Computed values

crystal & symmetry & method & result & experiment \\
\hline
Lu$_5$Ge$_3$ & P6$_3$/mcm & vdW-DF-cx & lattice constant a 8.197 Å; unit-cell edge length c 6.117 Å & a = 8.24, c = 6.17 Å (hexagonal) \\
khatyrkite (CuAl$_2$) & - & r²SCAN & elastic constant C$_{33}$ 219 GPa; elastic constant C$_{44}$ 27.1 GPa; elastic constant C$_{66}$ 49.9 GPa & - \\
OsO2 & P42/mnm & r2SCAN0 & formation energy -1.09 eV atom⁻¹ & formation enthalpy = -295.8 kJ/mol, or -1.022 eV/atom (298.15 K, solid-electrolyte emf with DSC heat capacity) \\
C40 TaSi2 & P6422 & revTPSS & magnetic moment 0.00 μB/atom & - \\